DFT results

Crystal & Symmetry & Case & Method & Remark & Result & observed \\
\hline
Nb4GaGeC2 & P-6m2 & - & DFT-r2SCAN & - & shear modulus 99 GPa; Young's modulus 254 GPa & - \\
Fe$_3$GeRh$_4$ & Im-3m & elements: metals & DFT-r2SCAN & - & energy cost of the most favourable interchange of two atoms of different species 0.15 eV & - \\
O$_{24}$SmY$_{15}$ & C2 & - & DFT-r2SCAN & - & shear modulus 65 GPa; Young's modulus 171 GPa & - \\
BFeV & Pnma & - & DFT-r2SCAN & - & net spin moment 0.6 Bohr magnetons per atom & - \\
BaAl(BO3)F2 & P-62c & - & G₀W₀@r²SCAN, before the exciton & - & theoretical fundamental gap from G0W0 without electron–hole interaction 10.09 eV & - \\
Cu$_3$Ni$_3$Ti$_2$ & R32 & - & DFT-r2SCAN & - & bulk modulus B 179 GPa & - \\
InScTe$_3$ & Fddd & - & DFT-HSE06 & - & theoretical bandgap energy 0.3 eV & - \\
orthorhombic LaTiO3 & Pnma & - & r²SCAN+U & - & mass per unit volume 6.18 g cm⁻³; energy relative to competing phases -69 meV/atom & - \\
Ba2SrSc2O6 & I4/mmm & (001) surface & DFT-r2SCAN & - & specific surface energy 0.6 J/m² & - \\
NbPd2Te3 & P21/m & - & r²SCAN+rVV10 & - & energy barrier for interlayer sliding 4.21 meV Å⁻²; sliding energy barrier (higher value if there are two interlayer gaps) 4.21 meV Å⁻² & - \\
Au$_4$MgPd$_4$ & I4/mmm & - & DFT-r2SCAN & - & formation energy from the elements -0.3 eV/atom & - \\
Ag$_{16}$Al$_7$B$_8$O$_{32}$Tl & I-4 & - & DFT-HSE06 & - & formation energy from the elements -1.6 eV/atom & - \\
Fe5Co2 & R-3m & (11-20) surface & DFT-r2SCAN & - & specific surface energy 2.7 J/m² & - \\
Ag$_2$Rb$_2$Se$_4$Zr & C222 & - & r²SCAN+rVV10 & - & theoretical bandgap energy 2.1 eV & - \\
Hg3ZnTe4 & I-42m & - & the study of doping limits (r²SCAN, against HSE06's band edges) & - & depth of the n-type pinning level below the bottom of the conduction band -0.50 eV; Fermi-level limit for hole doping, measured upward from the top of the valence band -0.39 eV & - \\
CSc$_4$Sn$_2$ & I4/mmm & - & DFT-r2SCAN & - & bulk modulus B 84 GPa & - \\
Rb2AgVS4 & Fddd & - & r²SCAN+rVV10 & - & shear modulus 10 GPa; Young's modulus 25 GPa & - \\
GdAg3Br6 & C2 & (100) surface & r²SCAN+rVV10 & - & specific surface energy 0.3 J/m² & - \\
B3 BeTe & - & Li$_{\mathrm{Be}}$ defect & a hydrogen-like model (on r²SCAN's band mass) & a hydrogen-like estimate & ionization energy of the deepest defect level, measured from the nearer band edge 0.13 eV; acceptor ionisation energy (E$_A$ − E$_V$) 0.13 eV & - \\
BaIr & R-3m & - & r²SCAN+rVV10 & - & formation energy from the elements -0.2 eV/atom & - \\
Cd$_8$Ga$_7$P$_8$S$_8$Sc & P1 & - & r²SCANh & - & theoretical bandgap energy 2.5 eV & - \\
AlAu$_4$ & P2$_1$3 & - & DFT-r2SCAN & - & shear modulus 19 GPa; Young's modulus 54 GPa & - \\
tetradymite-type Sb2Te2Se & R-3m & - & DFT-HSE06 & - & theoretical bandgap energy 0.7 eV & band gap 0.34 eV (296 K, optical transmission) \\
BaCdO$_2$ & Pnma & - & DFT-HSE06 & - & theoretical minimum direct band gap 2.36 eV; theoretical band-gap energy (incl. SOC) 2.25 eV & - \\